Calculated properties

tetragonal Bi2YAlO6 (P4/mmm) / CHGNet 0.3.0 (machine-learned potential) (remark: without LO-TO splitting) / highest Γ-point phonon frequency 807 cm^-1
trigonal CaBe2CS (P3m1), under biaxial strain of +1.2% in the (0001) plane / PBE (remark: without LO-TO splitting) / highest Γ-point phonon frequency 842 cm^-1
GeSe, 2D sheet, under an in-plane biaxial strain of -3% / PBE (remark: without LO-TO splitting) / highest Γ-point phonon frequency 223 cm^-1
hexagonal CaGa2P2 (P63/mmc), under 2 GPa pressure / PET-OMAD-S (machine-learned potential) (remark: without LO-TO splitting) / highest Γ-point phonon frequency 316 cm^-1
In4TeSeS2 (P3m1) / PET-MAD-S 1.6+D3(BJ) (machine-learned potential) (remark: without LO-TO splitting) / highest Γ-point phonon frequency 279 cm^-1
Mg2PdZn (P4/mmm), +0.5% uniaxial strain along [001] / PET-OMat-S (machine-learned potential) (remark: without LO-TO splitting) / highest Γ-point phonon frequency 274 cm^-1
rhombohedral AgAu3O2 (R-3m), ε_biax = +1.5% in the (0001) plane, all other strains zero / PBEsol (remark: without LO-TO splitting) / highest Γ-point phonon frequency 545 cm^-1
A15 Ti3Au, under biaxial strain of +0.8% in the (001) plane / EAM (force field) (remark: without LO-TO splitting) / highest Γ-point phonon frequency 376 cm^-1
tetragonal PtSe (P42/mmc) / MACE-MPA-0 (machine-learned potential) (remark: without LO-TO splitting) / highest Γ-point phonon frequency 238 cm^-1
orthorhombic AlGa2N3 (Imm2), under biaxial strain of +1% in the (001) plane / PBEsol (remark: without LO-TO splitting) / highest Γ-point phonon frequency 687 cm^-1
monoclinic VW3CN3 (Cm) / PET-OMAD-S (machine-learned potential) (remark: without LO-TO splitting) / highest Γ-point phonon frequency 802 cm^-1
monoclinic Sc2InAlN4 (C2/m) / PBEsol (remark: without LO-TO splitting) / highest Γ-point phonon frequency 647 cm^-1
hexagonal NbReMo2S8 (P-6m2) / GFN1-xTB (tight binding) (remark: doubtful: it relaxed to a cell whose proportions differ from the given one's by over 8%; without LO-TO splitting) / highest Γ-point phonon frequency 398 cm^-1
chalcopyrite CdGeAs2 / r²SCAN (remark: without LO-TO splitting) / highest Γ-point phonon frequency 262 cm^-1 [experiment: highest zone-centre phonon = 274 cm⁻¹ (at room temperature, by Raman scattering, on a slice of an ingot)]
trigonal ZrSiC2 (P3m1) / PBEsol (remark: without LO-TO splitting) / highest Γ-point phonon frequency 808 cm^-1
orthorhombic Sr2ZrTiO6 (Amm2) / SevenNet-l3i5+D3(BJ) (machine-learned potential) (remark: without LO-TO splitting) / highest Γ-point phonon frequency 759 cm^-1